Simulation summary

MACE-MPA-0 (machine-learned potential) predicts that RbKNb2O6 in No. 28 (superlattice, 2/2 stacking) has a GH of 22.05 GPa and a Young's modulus (Voigt–Reuss–Hill average) of 56.28 GPa.
PET-MAD-S 1.6+D3(BJ) (machine-learned potential) gives GeSSe in P3m1 a compression modulus of 39 GPa.
DFT (PBEsol) predicts that Bi2FeRuO6 in No. 146 (superlattice, 1/1 stacking) has an electronic density of states near the Fermi level (within about 0.4 eV) of 0.694 states/eV per atom, a spin polarization near EF of -3.70 % and a maximum local spin moment of 3.598 μB.
MACE-MPA-0 (machine-learned potential) predicts that Ag2CuAuPd2Sn2 in No. 6 (superlattice, 1/1 stacking) (remark: doubtful: it relaxed to a cell whose proportions differ from the given one's by over 8%) has a compression modulus of 95 GPa.
PET-OMat-S (machine-learned potential) gives SrPdPt in No. 115 (superlattice, 2/2 stacking) a ΔHf of -0.8 eV/atom.
DFT (PBE) gives In2Al2AsPSb2 in No. 25 (superlattice, 2/2 stacking) a volume of 29 Å³ per atom.
HSE03 predicts that a two-dimensional structure of PbI2 has an electron affinity χ of 3.6 eV.
DFT (PBEsol) predicts that MnNF in No. 65 has a net magnetization of 1.0 μB/atom.
DFT-LDA gives Ti2Ni2SiGe in R3m (1 + 1 superlattice) a volume of 14 Å³ per atom.
HSE06@PBE gives KLaHfSnO6 in No. 99 (superlattice, 1/1 stacking) a calculated bandgap energy of 4.6 eV.
PBE+D3(BJ) gives a two-dimensional structure of TiSe2 a workfunction of 5.3 eV.
DFT (PBEsol) predicts that Hf3ZrSi2N2 in Pm has a ΔHf of -1.2 eV/atom.
PET-OMat-S (machine-learned potential) gives Mn3InC in No. 221 a ΔHf of -0.1 eV/atom.
Experimentally, GaP (F-43m) has a volume of 20.24 Å³/atom (diffraction). DFT (PBE) predicts that zinc blende GaP has a volume of 21 Å³ per atom.
PBE+D3(BJ) gives a two-dimensional structure of TiSSe (two monolayers stacked with a 180° twist, sulfur above selenium) an electronic density of states near the Fermi level (within about 0.2 eV) of 0.237 states/eV per atom and an interlayer binding energy of the bilayer of 0.353 J m⁻².
DFT (PBE) gives ZrTaSi2 in No. 31 a calculated density of 8.264 g/cm³, a mean nearest-neighbour distance of 2.553 Å, a lattice parameter along the a axis of 3.789 Å, a cell length b of 6.750 Å, a lattice constant c of 5.160 Å and an average nearest-neighbor distance around Ta (CN = 7) of 2.682 Å.